Simulation summary

We ran HSE06+D3 on a two-dimensional crystal of LuOBr (lutetium oxybromide) (R-3m) (2-layer) and found that its energy of cleavage is 0.19 J/m2.

When Se-site Te (Te_Se) (site 4 of 4) in Ga3Se2S (P3m1) (1/12 substitution) is calculated with r2SCAN+rVV10, the energy of substitution is 0.75 eV.

We ran r2SCAN0 on Hg-site Zn (Zn_Hg) in β-mercury sulfide (F-43m) (doped with 3.7% zinc) (remark: doubtful: differences from other cells or methods may come from unequal k-meshes, smearings or other settings) and found that its theoretical largest energy gap near the Fermi level is 1.420 eV and its theoretical E_LUMO − E_HOMO is 1.420 eV. In experiments on HgS (F-43m), the optical gap is 0.54 eV (film, absorption edge from transmission and reflection).

When a neutral Zr vacancy defect (v_Zr) in TiZr2GeO8 (C222) (48-atom supercell) is calculated with r2SCAN+D3(BJ), the cell spin magnetic moment is 4 μ_B and the maximum spin magnetic moment on a single atom is 0.549 μ_B.

We ran SOGGA on Pd6CuZn2 (Fmmm) (remark: doubtful: it includes the strain energy of another functional's geometry) and found that its formation energy from the elements is -0.31 eV atom⁻¹.

When a neutral F interstitial in RbSbTe2 (R-3m) (28-atom cell) is calculated with r²SCAN, the maximum host-atom displacement Δr_max is 0.130 Å.

We ran HSE06 on the (110) surface of In2PAs (Pca21) (10.3 Å film) and found that its theoretical electronic band gap is 0.66 eV.

When GeSeTe (I212121) is calculated with PBEsol (remark: doubtful: the gap is so narrow that the bands may be inverted), the hole effective mass mh* harmonically averaged over directions is 0.320 m_e.

We ran r²SCAN on MnHf4 (I4/m) and found that its electronic DOS in a window of about ±0.4 eV centered on the Fermi energy is 0.900 states/eV per atom.

We ran MACE-MPA-0 (machine-learned potential) on O-site As (As_O) (next to 2 Sc and 1 Ta) in wolframite-type scandium tantalate (P2/c) (1/16 substitution) and found that its energy of substitution is 7.81 eV.

We ran LDA on a (11-20)-oriented surface of Zn2Cd3S2Te3 (R3m) (film thickness 4.3 Å) (remark: doubtful: it includes the strain energy of another functional's geometry) and found that its γ_surf is 0.26 J/m2.

We ran PBEsol on Ge-site Ga (Ga_Ge) (site 1 of 3) in Sn2Ge3S2Se3 (Cm) (1/9 substitution) and found that its energy of substitution is -0.10 eV.

When As-site vanadium (site 3 of 4) in AsS2 (P21) (1/8 substitution) is calculated with r2SCAN+rVV10, the energy of substitution is -1.44 eV.

We ran PET-OMat-S (machine-learned potential) on Zn substituting for Li in Li2CuAsS4 (I-42m) (1 in 8) and found that its energy of substitution is 0.93 eV.

When Hf3Te2 (I4/mmm) is calculated with r²SCAN, the electronic DOS in a window of about ±0.4 eV centered on the Fermi energy is 0.514 states/eV per atom.

We ran HSE06 on Pd substituting for Si in Mg2SiO4 (P-3m1) (1 in 6) (remark: doubtful) and found that its theoretical largest energy gap near the Fermi level is 3.379 eV. As measured, undoped Mg2SiO4 (forsterite, Pnma) has a band gap of 8.4 eV (single crystal).

When Sr-site Lu (Lu_Sr) in SrCsCO3F (Amm2) (1/4 substitution) is calculated with WC (remark: doubtful: it includes the strain energy of another functional's geometry), the energy of substitution is 2.56 eV.

We ran rev-vdW-DF2 on Sb4SeSTe4 (Pm) and found that its theoretical density is 5.984 g/cm3, its avg. NN distance rNN is 2.875 Å, its lattice parameter along the a axis is 7.252 Å, its lattice parameter b is 4.205 Å, its cell length c is 10.30 Å and its angle between the a and c axes of the conventional cell is 101.6 deg.

We ran PBEsol on Ti-site vanadium (next to 5 C and 1 N) in HfTiCN (P4mm) (1/12 substitution) and found that its electronic DOS in a window of about ±0.4 eV centered on the Fermi energy is 0.303 states/eV per atom.

When Y4ZrN5 (I4/m) is calculated with HSE06, the electronic DOS in a window of about ±0.4 eV centered on the Fermi energy is 0.128 states/eV per atom.

We ran HSE06 on a (100)-oriented surface of trirutile-type nickel tantalate (film thickness 9.5 Å) and found that its γ_surf is 1.18 J/m2.

When a neutral native Sc interstitial (Sc_i) in Sc6Mg2N (Fm-3m) (relative to the pure elements, supercell of 36 atoms) is calculated with r2SCAN+D3(BJ)-ATM, the ΔEf is 3.51 eV.

When a (100)-oriented surface of KMnF3 (potassium manganese fluoride) (P21/m) (film thickness 8.8 Å) is calculated with PBEsol (remark: not the ground state), the γ_surf is 0.42 J/m2.

When Zn substituting for Mg in CaMgIn (I4/mmm) (1 in 10) is calculated with SevenNet-0 (machine-learned potential), the energy of substitution is 0.05 eV.

When a (110) slab of RuTaZr (film thickness ~11 Å) is calculated with HSE06, the theoretical electronic band gap is 0.00 eV.

When a two-dimensional crystal of ZrSSe (P2/m) (2-layer) is calculated with vdW-DF3-opt2, the ionization potential (IP) is 6.04 eV.

When S-site Te (Te_S) in CdMg3S4 (P-43m) (1/16 substitution) is calculated with PET-OMAD-S (machine-learned potential), the energy of substitution is 1.28 eV.

When S-site As (As_S) (site 1 of 8) in NbZrHf2S8 (P3m1) (1/24 substitution) is calculated with r2SCAN+D3(BJ), the energy of substitution is 2.98 eV.

When Sc4BiSe3 (Fmmm) is calculated with MS-PBEl, the electronic DOS in a window of about ±0.4 eV centered on the Fermi energy is 0.525 states/eV per atom.

We ran r²SCAN on Sn2Au3Mg8 (Cmmm) and found that its formation energy from the elements is -0.37 eV atom⁻¹.

We ran r²SCAN on a (001) slab of Al2Cr (film thickness ~12 Å) (remark: doubtful) and found that its work function Φ is 4.61 eV.

When Pt5Se8Te2 (P3m1) is calculated with rVV10, the electronic DOS in a window of about ±0.4 eV centered on the Fermi energy is 0.360 states/eV per atom.